DFT results

When WO2 (P21/c) is measured, the volume is 11.09 Å³/atom (diffraction). When monoclinic WO2 [P21/c] is calculated with r²SCAN+U, the V/N is 11.3 Å^3/atom. We ran r2SCAN meta-GGA on Ca$_3$MgB$_8$O$_{16}$ [Pc] and found that its V/N is 10.0 Å^3/atom. Measurements on SiP (Cmc21) find a volume of 20.64 Å³/atom (293 K, diffraction). We ran r2SCAN meta-GGA on SiP [C2/m] and found that its V/N is 20.6 Å^3/atom. We ran r2SCAN meta-GGA on Mn7Ni4Al5 [P-43m] and found that its V/N is 12.9 Å^3/atom. When VB$_2$O$_4$ [C2/c] is calculated with r2SCAN meta-GGA, the V/N is 7.9 Å^3/atom. We ran r2SCAN meta-GGA on La4CON2 [R-3m] and found that its V/N is 19.1 Å^3/atom. When NaSr2Ge2 [P4/mbm] is calculated with r2SCAN meta-GGA, the V/N is 30.0 Å^3/atom. When BaLaO2 [R-3m] is calculated with r2SCAN meta-GGA, the V/N is 18.9 Å^3/atom. In the lab, Fe3Ge2O8 (P21/c) shows a volume of 11.06 Å³/atom (diffraction). We ran r²SCAN+U on Fe3Ge2O8 [Cmce] and found that its V/N is 10.9 Å^3/atom. When Cu2GeSb [P-6m2] is calculated with r2SCAN meta-GGA, the V/N is 17.4 Å^3/atom. When GeSb$_4$Se$_4$ [P$\bar{3}$m1] is calculated with r²SCAN+D4, the V/N is 27.5 Å^3/atom. Experiment gives SnO2 (P42/mnm) a volume of 11.91 Å³/atom (diffraction). We ran r2SCAN meta-GGA on alpha-PbO2-type SnO$_2$ [Pbcn] and found that its V/N is 11.9 Å^3/atom. We ran r2SCAN meta-GGA on Cr$_2$SiO$_5$ [I4$_1$/amd] and found that its V/N is 10.8 Å^3/atom. We ran r2SCAN meta-GGA on ScGeAsO$_6$ [P312] and found that its V/N is 10.3 Å^3/atom. We ran r²SCAN+U on Tl$_2$HfMo$_3$O$_{12}$ [R32] and found that its V/N is 15.8 Å^3/atom. We ran HSE06 hybrid DFT on SnS$_2$ [P$\bar{3}$m1] and found that its V/N is 26.6 Å^3/atom.